| Compound | Space group | Method | E_g^HSE06 [eV] | measured |
|---|---|---|---|---|
| BiCoO3 | Pbcm | HSE | 2.69 | BiCoO3 (tetragonal perovskite, P4mm): band gap 1.7 eV (powder, soft X-ray emission and absorption) |
| tetragonal CoNaN | P4₂/mmc, No. 131 | HSE | 1.90 | - |
| hexagonal La₂NiMnO₆ (lanthanum nickel manganite) | P6₃/mmc, No. 194 | HSE | 0.00 | La2NiMnO6 (phase not stated): band gap 1.08 eV (direct) |
| monoclinic V₂MnO₅ | C2/c, No. 15 | HSE | 1.01 | - |
| monoclinic Fe₃Ni₃Se₅S₃ | Cm, No. 8 | HSE | 0.00 | - |
| triclinic RuCo₆Li₁₃O₂₀ | P1, No. 1 | HSE | 2.43 | - |
| orthorhombic MgEuH₄ | Cmc2₁, No. 36 | HSE | 1.54 | - |
| monoclinic SrFeO₃ (strontium ferrate(IV)) | C2/m, No. 12 | HSE | 1.40 | SrFeO3 (Pm-3m): band gap 0.0 eV (film, ellipsometry) |
| monoclinic VCuNaF₆ | Pc, No. 7 | HSE | 2.14 | - |
| rhombohedral CoNiLa₂O₆ | R3̄, No. 148 | HSE | 1.26 | - |
| rhombohedral ReRuO₆ | R3̄, No. 148 | HSE | 0.00 | - |
| scheelite-type PWO | I4₁/a, No. 88 | HSE | 4.43 | band gap 3.9 eV (scheelite) |
| tetragonal MnSb₂O₆ (manganese antimonate) | P4₂/mnm, No. 136 | HSE | 0.97 | MnSb2O6 (P321): band gap 1.78 eV (nanostructure, photoacoustic spectroscopy) |
| monoclinic Mn₂Cu₃Li₃O₁₀ | C2/m, No. 12 | HSE | 2.62 | - |
| monoclinic Co₃O₄ (tricobalt tetroxide) | P2/m, No. 10 | HSE | 3.00 | - |
| orthorhombic FeCs₄S₂I₂ | Immm, No. 71 | HSE | 3.35 | - |
| monoclinic CoBa₂O₄ | P2₁/c, No. 14 | HSE | 3.08 | - |
| orthorhombic Cr₂NaO₄ | Pnma, No. 62 | HSE | 0.12 | - |
| orthorhombic Cr₃LiO₄ | Cmmm, No. 65 | HSE | 1.26 | - |
| orthorhombic Mn₁₂F₂₃ | Imm2, No. 44 | HSE | 1.61 | - |
| triclinic Mn₅Li₄O₉ | P1, No. 1 | HSE | 0.61 | - |
| rhombohedral Ti₃Mn₂LiO₈ | R3̄m, No. 166 | HSE | 0.00 | - |
| monoclinic VCoO₃F | P2₁/m, No. 11 | HSE | 3.15 | - |
| tetragonal Fe₃O₄ (ferroferric oxide) | I4₁/amd, No. 141 | HSE | 0.67 | - |